Calculated properties

Formula, Space group, Case, Functional, Mean atomic volume [Å³/atom], experimental value
hexagonal ordered Ta0.5Nb0.5InSe2, #187, at 1.5 GPa, MACE-MPA-0 (machine-learned potential), 23.6, -
monoclinic Al3BiAs2O12, #5, -, r2SCAN meta-GGA, 14.3, -
rhombohedral Zn2GaSc3O8 (zinc gallium scandium oxide), #166, -, DFT (PBEsol), 11.5, -
orthorhombic ordered Ta1.5Nb1.5Zn2, #38, -, DFT (PBEsol), 16.2, -
tetragonal Ta2Nb2CN3, #123, at 8 GPa, SevenNet-0 (machine-learned potential), 10.7, -
AgCuS, Cmcm, at 5 GPa, DFT (PBEsol), 15.7, AgCuS (Cmcm) at ambient pressure: volume 18.00 Å³/atom (diffraction)
tetragonal Ba3ZrTi2O9 (barium zirconium titanium oxide), #99, -, SCAN, 13.5, -
tetragonal Bi2LuAlO6 (bismuth lutetium aluminum oxide), #123, -, r2SCAN meta-GGA, 12.8, -
SiGe3, P3m1, -1.5% biaxial strain in the (0001) plane, MACE-MPA-0 (machine-learned potential), 22.1, -
Ni, Fm-3m, -, SevenNet-0 (machine-learned potential), 10.8, "volume 10.94 Å³/atom (293 K, diffraction)"
double perovskite Sr2MgWO6, #87, -, DFT-LDA, 12.0, -
rhombohedral ordered CsTlI1.5Cl1.5, #160, -, DFT (PBEsol), 39.9, -
orthorhombic WAg intermetallic, #65, at 7.5 GPa, rVV10, 16.5, -
In2Al2PSb3, Pmm2, -, DFT (PBEsol), 29.3, -
cubic Al, #220, -, DFT (PBEsol), 17.3, Al (Fm-3m): volume 16.41 Å³/atom (diffraction)
GaAlSe3, Pmn21, -, MACE-MPA-0+D3(BJ) (machine-learned potential), 25.8, -
4H-Ge, #194, -, DFT-LDA, 22.7, "Ge (Fd-3m): volume 22.64 Å³/atom (298 K, diffraction)"
monoclinic ordered Ge0.25Si0.75O2, #5, -, rigid-ion Morse (force field), 14.5, -
monoclinic ordered Hf0.25Zr0.5Ti0.25O2, #12, -, DFT (PBEsol), 12.0, -
rhombohedral GeC, #166, at 6 GPa, PBE+D3(BJ), 13.4, -
YSc4N5, Immm, -, DFT (PBE), 12.2, -
cubic Sn4C3Ge, #215, -, DFT-LDA, 17.8, -
orthorhombic CaFeIn3Ge (calcium iron indium germanide), #63, -, DFT (PBE), 22.6, -
cubic ZnPt intermetallic, #198, -, DFT (PBEsol), 14.4, ZnPt (P4/mmm): volume 14.40 Å³/atom (diffraction)